Compound & Space group & Theory & Mean atomic volume [A^3/atom] & experimental value \\
\hline
Ni$_{2}$Si$_{2}$Y & I4/mmm & DFT-r2SCAN & 14.8 & volume 14.97 Å³/atom (diffraction) \\